DFT results

We ran DFT (PBEsol) on ordered La2P0.5Sb0.5Bi (space group P2/m) and found that its formation energy is -1.20 eV per atom.

When CsMg4PAs2 (space group P4/mmm) (at 3 GPa) is calculated with r2SCAN+D3(BJ), the lowest optical phonon at the zone centre (negative if imaginary) is 64.43 cm⁻¹, the mean electronic relative permittivity is 6.579 and the long-wavelength refractive index (mean over directions) is 2.565.

We ran r2SCAN+rVV10 on Cs3LaSc2S6 (space group Cm) and found that its volume is 27.7 Å³ per atom.

We ran rVV10 on Ni3Ag (space group Pm-3m) (remark: without LO-TO splitting) and found that its highest zone-center phonon is 251 cm⁻¹.

When V3Cr5 (space group P4/mmm) is calculated with HSE06 hybrid DFT, the theoretical band gap is 0.00 eV.

We ran PBE0 on LiHg2BSe4 (space group I-4) (-1.5% equibiaxial strain in (001)) and found that its lowest optical phonon at the zone centre (negative if imaginary) is 32.61 cm⁻¹.

We ran DFT (PBEsol) on Ga2B2P3Sb (space group R3m) and found that its volume is 17.3 Å³ per atom.

We ran r2SCAN meta-GGA on δ-Pd2Al3 (remark: without LO-TO splitting) and found that its highest zone-center phonon is 338 cm⁻¹.

We ran DFT (PBEsol) on Ir (+1.6% axial strain along [110] at fixed cross-section) and found that its electron-phonon coupling constant λ is 0.416 and its electrons' mean free path at 300 K is 8.529 nm. In the lab, unstrained Ir (fcc, Fm-3m) shows an electron–phonon coupling constant of 0.35.

We ran HSE06 hybrid DFT on Y2ZrN3 (space group P-3m1) (at a pressure of 4 GPa) and found that its volume is 13.2 Å³ per atom.

We ran DFT (PBEsol) on SrSn2Te3 (space group P-3m1) (remark: doubtful) and found that its static dielectric constant is 67.3.

When SbSe (space group P-3m1) is calculated with rVV10 (remark: without LO-TO splitting), the highest zone-center phonon is 185 cm⁻¹.

When TaRuCo (space group P63/mmc) is calculated with HSE06 hybrid DFT, the volume is 13.4 Å³ per atom.

When La2AuAl7 (space group P4mm) is calculated with PET-OMAD-S (machine-learned potential), the formation energy is -0.44 eV per atom.

We ran rVV10 on ZrTe (space group P4/nmm) and found that its volume is 26.3 Å³ per atom. Experimentally, ZrTe (P-6m2) has a volume of 23.63 Å³/atom (diffraction).

When Mn2Bi (space group P4/nmm) is calculated with r2SCAN meta-GGA (remark: not the ground state), the largest spin moment on one atom is 4.168 μB.

We ran DFT-LDA on IrCu3Al2 (space group Cmmm) and found that its volume is 12.5 Å³ per atom.

When YZr3 (space group P4/mmm) is calculated with r2SCAN+SOC, the density of states within about 0.2 eV of the Fermi level is 1.302 states/eV per atom and the mean Fermi velocity is 2.802 10⁵ m/s.

We ran DFT-LDA on TiPdGe (space group P-62m) and found that its volume is 15.0 Å³ per atom. When it is measured, the volume is 15.52 Å³/atom (293 K, diffraction).

We ran rVV10 on HfS3 (space group P21/m) (+1.8% shear strain between [100] and [010]) and found that its theoretical band gap is 1.15 eV. In the lab, unstrained HfS3 (monoclinic P2_1/m, P21/m) shows a band gap of 2.45 eV (single crystal, UV-VIS absorption).

We ran HSEsol on Mg3Rh2Cu (space group Cmmm) and found that its theoretical band gap is 0.00 eV.

When BaSe3 (space group Pc) is calculated with r2SCAN meta-GGA (remark: doubtful: it relaxed to a cell whose proportions differ from the given one's by over 8%), the electron effective mass is 0.56 electron masses.

We ran GFN1-xTB (tight binding) on tungstenite (WS2) (space group P63/mmc) (+2% axial strain along [1-100] at fixed cross-section) (remark: doubtful: it relaxed to a cell whose proportions differ from the given one's by over 8%) and found that its theoretical band gap is 1.64 eV. Experimentally, unstrained WS2 (2H, P63/mmc) has a band gap of 1.35 eV.

We ran PET-OMAD-S (machine-learned potential) on InPS3 (space group Immm) and found that its formation energy is -0.26 eV per atom.